Simulation summary

Within PET-OMAD-S (machine-learned potential), GaBAsSb in R3m is found to have an elastic constant C11 of 129.8 GPa, an elastic constant C12 of 38.65 GPa, an elastic constant C13 of 39.56 GPa, an elastic constant C33 of 82.26 GPa and an elastic constant C44 of -11.40 GPa.
vacancy-ordered double perovskite Cs2WCl6 in Fm-3m was studied in PBEsol, where its D_calc equals 4.139 g/cm³, its mean distance to the closest neighbouring atom equals 2.643 Å and its avg. NN distance at the W site (6 neighbors) equals 2.366 Å.
Within LDA, Si2 Sn1 in P3m1 is found to have a cell volume per atom of 23.7 Å³/atom.
Within PET-OMat-S (machine-learned potential), ordered Sn₀.₆₂₅Ge₀.₁₂₅Si₀.₂₅ in Cm is found to have a formation energy per atom of 0.11 eV/atom.
Mo1 Si1 Sn1 in P3₂12 ((0001) biaxial strain, ε = -3%) was studied in PBEsol, where its cell volume per atom equals 15.6 Å³/atom.
Within MACE-MPA-0 (machine-learned potential), YGa5 in P6/mmm is found to have an elastic constant C11 of 65.10 GPa, an elastic constant C12 of 57.38 GPa, an elastic constant C13 of 39.09 GPa, an elastic constant C33 of 62.16 GPa and an elastic constant C44 of -5.45 GPa.
Within r²SCAN, Ir1 Si2 Zr1 in Pmn2₁ (remark: doubtful: it includes the strain energy of another functional's geometry) is found to have a formation energy per atom of -0.75 eV/atom.
Ba2SrTi3O9 in Cmmm was studied in rigid-ion Morse (force field) (remark: without LO-TO splitting), where its maximum zone-center phonon frequency (no LO-TO splitting) equals 695 cm⁻¹.
Within PBE, O2 Zr1 in P3₁21 is found to have a D_calc of 2.665 g/cm³, a mean distance to the closest neighbouring atom of 1.968 Å, a cell parameter a of 6.233 Å, a c-axis length of 6.845 Å and an avg. NN distance at the Zr site (4 neighbors) of 1.968 Å. Experiment gives O2 Zr1 (phase not stated) a density of 6.1 g/cm³ (structural zirconia ceramic).
Mg2 Pb1 in Fm3̄m was studied in PBEsol, where its cell volume per atom equals 26.5 Å³/atom. As measured, Mg2 Pb1 (Fm-3m) has a volume of 26.38 Å³/atom (293 K, diffraction).
ordered Hf₀.₅Ti₀.₅N in C2 ((001) biaxial strain, ε = +2.4%) was studied in PBEsol, where its density of states N(E) averaged over approximately E_F ± 0.4 eV equals 0.396 states/eV per atom, its ΔE vs. the undeformed cell equals 18.23 meV atom⁻¹ and its average in-plane stress (σ_xx + σ_yy)/2 (tensile > 0) equals 11.42 GPa.
ordered SrZr₀.₅Ti₀.₅O₃ in I4/m (uniaxial strain ε = -1.5% along [110]) was studied in r²SCAN, where its ΔE vs. the undeformed cell equals 2.649 meV atom⁻¹ and its axial stress under uniaxial loading (tensile positive) equals -4.181 GPa.
Within PBEsol, ordered CsSn₀.₅Ge₀.₅Cl₃ in P4/mmm (pressure: 8 GPa) is found to have a calculated band-gap energy of 0.00 eV.
Within LDA, Pb1 S3 V1 in Pm3̄m is found to have a density of states N(E) averaged over approximately E_F ± 0.2 eV of 0.670 states/eV per atom.
Within PBE+D3, Cd1 In2 O6 Sn1 in P6̄m2 is found to have a calculated band-gap energy of 0.00 eV.
Co6 Mo1 Nb1 in P6̄m2 (uniaxial strain ε = -3.6% along [112̄0]) was studied in BLYP, where its calculated band-gap energy equals 0.00 eV.
Hf1 N6 Nb1 Zr4 in Cm ((001) biaxial strain, ε = -3%) was studied in PBEsol, where its density of states N(E) averaged over approximately E_F ± 0.4 eV equals 0.316 states/eV per atom, its ΔE vs. the undeformed cell equals 42.74 meV atom⁻¹ and its average in-plane stress (σ_xx + σ_yy)/2 (tensile > 0) equals -20.73 GPa.
Within PET-OMat-S (machine-learned potential), PbCdSSe in Pmm2 is found to have a cell volume per atom of 27.7 Å³/atom.
Au1 In1 La1 in P6̄2m was studied in r²SCAN, where its density of states N(E) averaged over approximately E_F ± 0.2 eV equals 0.441 states/eV per atom.
Within PBEsol, Al2 B2 N3 P1 in Amm2 is found to have a formation energy per atom of -0.53 eV/atom.
Within HSE06@PBE, InAlO3 in R3m is found to have a calculated E_g (direct) of 2.082 eV.
Within SevenNet-l3i5 (machine-learned potential), O4 Sc1 Ta1 in Cmc2₁ is found to have a lowest optical-branch frequency at the BZ center (negative for an imaginary mode) of 28.16 cm⁻¹.
Within PBEsol, Mn1 N1 P1 Sn1 in P3m1 (uniaxial strain ε = +1% along [11̄00]) is found to have a magnetization M of 0.48 μ_B/atom.
Within MACE-MPA-0 (machine-learned potential), defect chalcopyrite ZnGa₂S₄ is found to have a formation energy per atom of -0.75 eV/atom.